Computed values

Crystal	Symmetry	System	Method	Remark	Result	measured
hexagonal-diamond Ge	P6$_3$/mmc	under biaxial strain of +3.6% in the (0001) plane, other dimensions fixed	Tersoff (force field)	-	total energy per atom referenced to zero strain 32.84 meV per atom; mean in-plane normal stress in the tension-positive convention 5.952 GPa	-
orthorhombic Na$_4$Hg$_2$SbAs	Amm2	-	r²SCAN	-	electronic density of states near the Fermi level (within about 0.2 eV) 0.304 states/eV per atom	-
Ti$_2$N$_2$FBr	-	2D sheet	PBEsol	-	a-axis length 3.166 Å; lattice parameter b 3.925 Å; average nearest-neighbor distance 2.092 Å; thickness t measured between outermost atomic centres 4.866 Å; minimum distance from N to its nearest neighbors 1.982 Å; maximum first-shell bond length around nitrogen 2.008 Å	-
monoclinic Sc$_4$In$_3$YN$_8$	Pm	+0.8% isotropic strain within the (001) plane	r²SCAN	-	maximum first-shell bond length around indium 2.386 Å; out-of-plane strain ε$_⊥$ for the (001) orientation -0.403 %	-
orthorhombic In$_2$AlN$_3$	Immm	in the Sc$_2$AlN$_3$ lattice	r²SCAN	-	calculated direct gap E$_g$,dir 2.298 eV	-
cubic Ir$_2$Sb	Fm-3m	-	MACE-MPA-0 (machine-learned potential)	without LO-TO splitting	highest-frequency Γ mode without LO–TO splitting 202 cm^-1	-
wurtzite CdS	P6$_3$mc	-	PBE	-	ρ$_{calc}$ 4.594 g/cm^3; average nearest-neighbor distance 2.568 Å; a-axis length 4.200 Å; c-axis lattice parameter 6.836 Å; shortest distance between cadmium and a neighbouring atom 2.568 Å	density 4.82 g/cm³ (greenockite, hexagonal), a = 4.135, c = 6.749 Å (wurtzite, 298 K)
B2 WMo	-	-	PBE	-	electronic density of states near the Fermi level (within about 0.2 eV) 0.520 states/eV per atom; avg. Fermi velocity v$_F$ 6.235 10⁵ m/s	-
SiC	P-6m2	-	PET-OMAD-S (machine-learned potential)	-	relative energy E$_{rel}$ (reference: R3m structure) 1299 meV per atom	-
CuAu-ordered AlGaN$_2$	-	-1% isotropic strain within the (001) plane	HSE06@PBE	-	calculated bandgap energy 4.23 eV	-
ZnHgBr$_4$	-	2D sheet	SCAN	-	calculated direct gap E$_g$,dir 2.371 eV	-
polar orthorhombic ZrO$_2$	-	under uniaxial strain of +2.4% in the [100] direction	PBEsol	-	volume per atom 11.3 Å³ per atom	unstrained ZrO2 (Pca21): volume 11.28 Å³/atom (diffraction)
V2S3Te	Imm2	on the lattice of Mo2S3Te	r2SCAN+rVV10	-	magnetic moment 0.33 Bohr magnetons per atom	-
tetragonal YTaN$_2$F$_2$	P-4m2	-	rev-vdW-DF2	doubtful	hole effective mass m$_h$* harmonically averaged over directions 4.525 m₀	-
monoclinic YSc$_2$AlN$_4$	Pm	-	PBEsol	-	hole effective mass m$_h$* harmonically averaged over directions 0.515 m₀	-
SrCaPb2O6	P4/mmm	-	SevenNet-0 (machine-learned potential)	-	ΔH$_f$ -1.57 eV per atom	-
tetragonal Na$_2$HgO$_2$	I4/mmm	-	LDA	-	electron band mass 0.59 m₀	-
tetragonal PbTiO3	P4mm	+1.2% uniaxial strain along [100]	PBE	-	total (electronic + ionic) dielectric constant 34.8	unstrained PbTiO3 (tetragonal perovskite, P4mm): static permittivity 200 (298 K)
cubic Ni$_2$AgSn	Fm-3m	+2.4% isotropic strain within the (110) plane	LDA	-	electronic density of states near the Fermi level (within about 0.2 eV) 0.577 states/eV per atom; avg. Fermi velocity v$_F$ 6.021 10⁵ m/s	-
trigonal In$_3$Al$_3$PAs$_5$	P3m1	-	LDA	-	incompressibility 69 GPa	-
orthorhombic In$_2$GaSb$_3$	Imm2	-	PET-OMAD-S (machine-learned potential)	-	volume per atom 32.5 Å³ per atom	-
famatinite Cu$_3$SbS$_4$	-	+1.5% isotropic strain within the (100) plane	TPSS	-	calculated bandgap energy 0.00 eV	unstrained Cu3SbS4 (famatinite, I-42m): band gap 0.74 eV (298 K)
orthorhombic BN	Fmm2	+3% isotropic strain within the (010) plane	rev-vdW-DF2	without LO-TO splitting	highest-frequency Γ mode without LO–TO splitting 1187 cm^-1	unstrained BN (hexagonal, AA' stacking, P63/mmc): highest zone-centre phonon 1366 cm⁻¹ (Raman spectroscopy)
hexagonal KYAg$_{10}$	P6/mmm	+1.6% [1-100] uniaxial strain, lateral dimensions fixed	PBEsol	-	electronic density of states near the Fermi level (within about 0.4 eV) 0.419 states/eV per atom; total energy per atom referenced to zero strain 1.627 meV per atom; uniaxial tensile stress (negative in compression) 1.613 GPa	-
tetragonal LiZnPO$_4$	I-4	under uniaxial strain of +2% in the [001] direction	PBE	-	hole effective mass m$_h$* harmonically averaged over directions 2.748 m₀	-
tetragonal Ni$_4$Co$_4$CN	P4/mmm	-	MACE-MPA-0 (machine-learned potential)	-	elastic stiffness constant C$_{44}$ 57.57 GPa	-
tetragonal Cs$_3$MgCl$_5$	I4/mcm	-	SevenNet-l3i5+D3(BJ) (machine-learned potential)	-	softest optical mode frequency at q = 0 (negative if unstable) 28.12 cm^-1	-
trigonal HgZn$_2$S$_3$	P3m1	+1% isotropic strain within the (0001) plane	r²SCAN	-	a-axis length 3.948 Å; c-axis lattice parameter 19.46 Å; ρ$_{calc}$ 5.407 g/cm^3; average nearest-neighbor distance 2.383 Å; minimum distance from S to its nearest neighbors 2.321 Å; maximum first-shell bond length around sulfur 2.533 Å	-
monoclinic Mg$_3$Zn$_5$O$_8$	Pm	Pm atomic arrangement with 42% mixed pairs	HSE06@PBE	-	calculated bandgap energy 3.40 eV	-
tetragonal NaReS$_4$	I4$_1$/amd	-	PBE	-	ρ$_{calc}$ 3.204 g/cm^3; average nearest-neighbor distance 2.285 Å; a-axis length 6.944 Å; c-axis lattice parameter 14.51 Å; average distance from the Na site to its 4 nearest neighbors 2.945 Å	-
monoclinic Hf$_2$Zr$_3$S$_{10}$	C2/m	-	PBE	-	volume per atom 19.9 Å³ per atom	-
ZnO	F-43m	-	r²SCAN	-	electron band mass 0.18 m₀	ZnO (P63mc): electron mass 0.24 m_e (298 K)